Compound & Space group & Theory & Volume [Å³/atom] & experiment \\
\hline
rhombohedral Rh₃Ta & R3̄m & DFT (LDA) & 13.9 & Rh3Ta (Pm-3m): volume = 14.38 Å³/atom (diffraction) \\
monoclinic ThLi₂K₂S₄ & C2/m & DFT-r2SCAN & 24.4 & - \\
cubic cupric sulfide & F4̄3m & GAM & 18.5 & CuS (P63/mmc): volume = 17.01 Å³/atom (diffraction) \\
hexagonal Al₃Cu₃Ni₂ & P6̄2m & DFT-PBEsol & 12.3 & - \\
tetragonal Al₅NiCoTi & I4mm & r2SCAN+rVV10 & 13.5 & - \\
monoclinic BiNa₆K₆Sb₃ & Cm & DFT-PBEsol & 35.3 & - \\
CaZnSi2N4 & I-4 & DFT (LDA) & 10.9 & - \\
tetragonal PtNiNb₄ & P4mm & r2SCAN+rVV10 & 16.2 & - \\